Computed values

1. Fe2MnSi (Fm-3m, cubic): r²SCAN magnetic moment 0.00 μB per atom; vs measured: saturation moment per atom = 0.55 μB (polycrystal, 3 K, vibrating sample magnetometry)
2. WRh2Zn (Fm-3m, cubic): GGA-PBEsol volume 14.1 Å³ per atom
3. La3ScSe6 (R-3): Boltzmann equation in r2SCAN+rVV10 share of the lattice thermal conductivity that is tunnelling between modes at 300 K by the Boltzmann equation in r2SCAN 12.48 %, ratio of the best direction's lattice thermal conductivity to the worst's at 300 K by the Boltzmann equation in r2SCAN 1.40, lattice thermal conductivity in its worst direction at 300 K by the Boltzmann equation in r2SCAN 1.45 W/(m K), mean width of the phonons, as a share of their frequency, at 300 K by the Boltzmann equation in r2SCAN 1.73 %, mean lattice thermal conductivity in r2SCAN with dispersion forces at 300 K 1.84 W/(m K)
4. pentaniobium trisilicide (Nb5Si3) (I4/mcm, tetragonal), (411) surface plane: r²SCAN work function 4.04 eV
5. La2PI2 (P-3m1, trigonal): rev-vdW-DF2 density 5.35 g/cm³, energy above competing phases -49 meV/atom, states at Fermi level 0.38 per eV per atom
6. MgZr8 (Cmcm): r²SCAN bulk modulus 88 GPa
7. In2CS (I-42d, tetragonal): r²SCAN volume 20.7 Å³ per atom
8. BaAs2P (C2/m, monoclinic): r2SCAN+rVV10 density 4.95 g/cm³, energy above competing phases 11 meV/atom, cohesive energy 3.78 eV/atom